DFT results

crystal	space group	case	functional	volume [Å³/atom]	measured
B20 MnSi	P213	+1.5% uniaxial strain along [001]	DFT-PBEsol	11	unstrained MnSi (P213): volume 11.82 Å³/atom (diffraction)
monoclinic tin diselenide	P2_1/c	-	rev-vdW-DF2	31	SnSe2 (P-3m1): volume 25.64 Å³/atom (diffraction)
cubic IrPb2	Fm-3m	-	DFT-PBEsol	24	-
SnGe4Se5	C2/m	-1% uniaxial strain along [100]	DFT-PBEsol	22	-
monoclinic Ca2Ga3GeN4Sr2	Pm	-	DFT-HSE06	17	-
Na2LaYTe4	P2/m	-	DFT-PBEsol	32	-
tetragonal CrPt6Zr	P4/mmm	-	SevenNet-l3i5 (machine-learned potential)	16	-
monoclinic As4Ca3Cd2	C2/m	-	DFT-HSE06	24	-
tetragonal Au4Hg2Y	I4/mmm	-	PET-OMAD-S (machine-learned potential)	20	-
tetragonal PdPt5Ti4	P4/mmm	-	r2SCAN+SOC	15	-
tetragonal BLa2Pd4Pt2	I4/mmm	-2% biaxial strain parallel to (001)	DFT-r2SCAN	17	-
Hg2Zn3SSe4	R3m	-	PBEsol+D3(BJ)	23	-